Task: estimate the r2SCAN meta-GGA result for hexagonal Zr2GeTe [P63/mmc].
Answer: average volume per atom 22.7 Å³ per atom

Task: estimate the r2SCAN meta-GGA result for BaTi2O5 [C2].
Answer: average volume per atom 12.8 Å³ per atom
Experimentally, BaTi2O5 (C2) has a volume of 12.70 Å³/atom (293 K, diffraction).

Q: What does r2SCAN meta-GGA give for tetragonal NbMn2Ni9 [P4/mmm]?
A: The average volume per atom is 11.5 Å³ per atom.

Q: What does r2SCAN meta-GGA give for monoclinic AgCdAlTe3 [Cm]?
A: The average volume per atom is 32.3 Å³ per atom.

Q: What does r2SCAN meta-GGA give for Ti8GeSi7 [P-1]?
A: The average volume per atom is 14.9 Å³ per atom.

Task: estimate the r2SCAN meta-GGA result for La3AlGe [Pmc21].
Answer: average volume per atom 30.1 Å³ per atom

Q: What does r2SCAN meta-GGA give for FeCo3Al2 [P-3m1]?
A: The average volume per atom is 11.3 Å³ per atom.

Task: estimate the r2SCAN meta-GGA result for orthorhombic NbWNi6 [Pmm2].
Answer: average volume per atom 11.8 Å³ per atom